Simulation summary

Task: estimate the GGA-PBE result for a rock-salt BaTe(110) slab [Fm-3m] (5.0-Å-thick slab).
Answer: ionization potential (IP) 4.48 eV
Measurements on BaTe (cubic, Fm-3m) find an ionisation energy of 4.8 eV (298 K, photoelectric threshold).

Task: estimate the GGA-PBEsol result for a GeSiO4(110) slab [I41md] (4.3-Å-thick slab).
Answer: ionization potential (IP) 8.70 eV

Q: What does r²SCAN+D3(BJ) give for a nanosheet of GeSSe [P3m1] (1 ML) (remark: doubtful)?
A: The ionization potential (IP) is 6.29 eV.

Q: What does GGA-PBEsol give for a Ge-I(001) slab (H-terminated 18.7 Å slab)?
A: The ionization potential (IP) is 4.42 eV.

Task: estimate the r²SCAN result for the (111) surface of cubic Ag2O [Pn-3m] (8.2 Å film).
Answer: ionization potential (IP) 5.14 eV

Q: What does GGA-PBE give for a Se_N center in a sheet of BN (1 out of 16) (remark: doubtful)?
A: The ionization potential (IP) is 3.11 eV.

Q: What does r²SCAN give for a neutral Vac_Se center in a sheet of WSeTe (supercell size: 36 atoms) (remark: doubtful)?
A: The ionization potential (IP) is 5.48 eV.

Task: estimate the GGA-PBE result for a Li6TeO6(10-11) slab [R-3] (15.0-Å-thick slab).
Answer: ionization potential (IP) 4.93 eV

Task: estimate the revTPSS result for a GaSc2N3(010) slab [Immm] (8.9-Å-thick slab).
Answer: ionization potential (IP) 3.94 eV

Task: estimate the RPBE result for a ZrHfO4(010) slab [Pc] (15.9-Å-thick slab).
Answer: ionization potential (IP) 7.07 eV

Q: What does HSE06@PBE give for a Si2N2O(010) slab [Cmc21] (11.0-Å-thick slab)?
A: The ionization potential (IP) is 7.48 eV.

Q: What does GGA-PBE give for an AlIn4P2As3(100) slab [C2] (14.0-Å-thick slab)?
A: The ionization potential (IP) is 4.27 eV.

Task: estimate the GGA-PBEsol result for the (010) surface of Ta2O5 [Pmmn] (6.6 Å film).
Answer: ionization potential (IP) 5.67 eV

Q: What does GGA-PBEsol give for an In2Sc3N5(110) slab [C2/m] (9.1-Å-thick slab)?
A: The ionization potential (IP) is 4.03 eV.

Task: estimate the LDA result for a sheet of HfS2.
Answer: ionization potential (IP) 6.41 eV

Q: What does r²SCAN+SOC give for a LaBC(100) slab [I4mm] (8.0-Å-thick slab)?
A: The ionization potential (IP) is 1.92 eV.

Task: estimate the HSE06@PBE result for a slab cut parallel to the (100) plane of ZrO2 (ca. 8 Å thick, outermost oxygen exchanged for selenium).
Answer: ionization potential (IP) 6.93 eV

Q: What does r²SCAN give for the (100) surface of Sc3Al2N5 [C2/m] (13.2 Å film)?
A: The ionization potential (IP) is 4.11 eV.

Q: What does RPBE give for an AlInCu2O4(010) slab [C2/m] (4.6-Å-thick slab)?
A: The ionization potential (IP) is 4.37 eV.

Task: estimate the GGA-PBEsol result for a TiO2-II(001) slab (12.2-Å-thick slab).
Answer: ionization potential (IP) 6.90 eV
Experiment gives TiO2 (P42/mnm) an ionisation energy of 7.36 eV (single crystal, (001) face, photoelectron spectroscopy).

Task: estimate the PBE0@PBE result for the (110) surface of NaC [I41/acd] (11.8 Å film).
Answer: ionization potential (IP) 6.26 eV

Q: What does rev-vdW-DF2 give for a nanosheet of PtSnS2Se2 [Pm] (layer count 3) (remark: doubtful)?
A: The ionization potential (IP) is 6.21 eV.

Q: What does SCAN give for the (11-20) surface of SnSi3 [P3m1] (4.1 Å film, hydrogen-capped)?
A: The ionization potential (IP) is 5.71 eV.

Task: estimate the GGA-PBE result for a sheet of MgSn2Ge3O6 (remark: doubtful).
Answer: ionization potential (IP) 5.31 eV